Te substituting for In in InS (space group Pnnm) (6.25% Te) was studied in HSE06, where its computed largest E_g near the Fermi energy equals 1.535 eV and its computed E_gap (HOMO-LUMO) equals 0.000 eV. When undoped InS (orthorhombic, Pnnm) is measured, the band gap is 2.07 eV (4.2 K).
Li2GeZrSe4 (space group No. 10) was studied in PBEsol, where its enthalpy of formation equals -1.1 eV atom⁻¹.
Ag substituting for Zn in Mg2Cd2ZnS5 (space group Cm) (1 in 5) was studied in HSE06, where its lattice parameter a equals 13.43 Å, its b equals 4.067 Å, its length of lattice vector c equals 9.887 Å, its average distance from the impurity site to the 4 nearest atoms equals 2.506 Å and its lattice volume change on a per-atom basis equals 0.572 %.
Within HSE06, the (010) surface of K2PbSSe (space group P21/m) (10.8 Å film) is found to have an E_vac − E_VBM of 4.4 eV.
Within PBEsol, ScIn4N5 (space group Cm) is found to have an enthalpy of formation of -0.3 eV atom⁻¹.
Within HISS, the (111) surface of Sr2Rh (space group Fm-3m) (8.3 Å film) is found to have a work function of 2.4 eV.
monoclinic magnesium wolframate was studied in DD-r2SCANH, where its computed largest E_g near the Fermi energy equals 5.604 eV and its computed E_gap (HOMO-LUMO) equals 5.604 eV. As measured, MgWO4 (P2/c) has a band gap of 4.06 eV (wolframite, monoclinic).
Ba3CaO4 (space group Pm-3m) was studied in PBEsol, where its compression modulus equals 83 GPa.
Within HSE06, a (110) slab of HfWO4 (space group No. 109) (9.6 Å film) (remark: doubtful: it includes the strain energy of another functional's geometry) is found to have a surface energy σ of 1.1 J/m2.
A sheet of Mo2SSe2Te (space group C2/m) (1 layer) was studied in MGGAC, where its computed direct band gap equals 1.596 eV.
Within TASK, a (0001) film of Li (about 15 Å thick, with Mn for the outermost Li) is found to have a density of states within about 0.2 eV of the Fermi energy of 0.541 states/eV per atom, a near-E_F spin polarization of -32.39 % and a largest local spin magnetic moment μ_spin of 4.344 μ_B.
Within r2SCAN, MnCoGe (space group No. 194) (remark: doubtful) is found to have an atomic volume of 13 Å³ per atom.
Within MACE-MPA-0 (machine-learned potential), a (0001) slab of Ta2W5 (space group No. 166) (6.4 Å film) is found to have a surface energy σ of 3.7 J/m2.
Within r2SCAN+rVV10, the (10-10) surface of NiAs-type CoS (space group P63/mmc) (5.7 Å film) is found to have a work function of 5.4 eV. In the lab, CoS (P63/mmc) shows a work function of 4.21 eV (powder, UPS).
Within PBEsol, HfMnAu4 (space group No. 123) is found to have a lattice parameter a of 3.456 Å, a length of lattice vector c of 8.607 Å, a mass density of 16.50 g/cm³, an average distance from each atom to its closest neighbor of 2.803 Å and a minimum distance between any two atoms of 2.750 Å.
Lu substituting for Y in Y2CoS2Te2O14 (space group P-1) (1 in 4) was studied in PBEsol, where its net μ_spin per cell equals 6 μ_B and its largest local spin magnetic moment μ_spin equals 2.514 μ_B.
The (111) surface of Mg2C (space group Fm-3m) (9.4 Å film) was studied in SCAN, where its E_vac − E_VBM equals 3.0 eV.
A (11-20) slab of MgCd2STe2 (space group No. 156) (8.8 Å film) was studied in r2SCAN, where its E_vac − E_VBM equals 5.9 eV.
Within r2SCAN+SOC, a (110) slab of MgTaPt2 (space group No. 123) (12.1 Å film) is found to have a work function of 4.5 eV.
The neutral Sn_Ga defect in Fe3GaSn2 (space group No. 191) (36-atom cell, from the pure elements) was studied in r2SCAN, where its energy of formation equals 0.5 eV.
PdAuAgIn (space group No. 119) was studied in r2SCAN, where its elastic tensor component C33 equals 146.1 GPa, its elastic tensor component C44 equals 51.04 GPa and its Voigt-Reuss-Hill Poisson ratio ν_VRH equals 0.408.
Within MS2, the neutral Sc_Y defect (site 2 of 2) in Y3Sc2InN6 (space group No. 10) (24-atom cell, from the pure elements) (remark: doubtful: it includes the strain energy of another functional's geometry) is found to have an energy of formation of -0.5 eV.
Within revTPSS, the Ta_Sc defect in ScAlGe (space group No. 129) (1 in 8) (remark: doubtful: it includes the strain energy of another functional's geometry) is found to have a substitutional energy of 1.3 eV.
CaIn3Bi2 (space group No. 15) was studied in r2SCAN, where its minimum distance between any two atoms equals 3.101 Å.
A (010) slab of Sc3Ir2Co (space group No. 65) (20.1 Å film) was studied in r2SCAN, where its average distance from each atom to its closest neighbor equals 2.723 Å, its z_max − z_min of the slab's atomic positions equals 18.13 Å and its minimum distance between any two atoms equals 2.652 Å.
The neutral V_Sr defect in Sr2WAgO6 (space group No. 12) (30-atom cell, from the pure elements) was studied in r2SCAN, where its energy of formation equals 7.9 eV.
Within PBEsol, a (001) slab of rocksalt yttrium monosulphide (space group No. 225) (8.2 Å film) is found to have a density of states within about 0.2 eV of the Fermi energy of 0.334 states/eV per atom.
Within PBEsol, the Mn_Cu defect in orthorhombic SrCuO2 (1 in 8) (remark: doubtful) is found to have a near-E_F spin polarization of -5.07 % and a net μ_spin per cell of 3.752 μ_B.
The S_O defect (site 3 of 3) in SrTeO3 (strontium tellurite) (space group No. 14) (1 in 24) was studied in SevenNet-l3i5 (machine-learned potential), where its substitutional energy equals 2.3 eV.
Within PBEsol, YZrZn2 (space group P4/mmm) is found to have a density of states within about 0.2 eV of the Fermi energy of 0.855 states/eV per atom, an avg. Fermi velocity v_F of 2.336 10⁵ m/s, a VRH shear modulus G of 37.27 GPa, an E_VRH of 97.98 GPa, an elastic tensor component C11 of 112.7 GPa and an elastic tensor component C12 of 75.59 GPa.
Within HSE12, a (010) slab of Li3AlGa2O6 (space group No. 8) (13.8 Å film) is found to have a computed direct band gap of 3.777 eV.
Within r2SCAN+D3(BJ)-ATM, the Au_Pt defect (site 2 of 3) in Sc2Pt5Ge (space group No. 55) (10% Au) is found to have a density of states within about 0.4 eV of the Fermi energy of 0.430 states/eV per atom.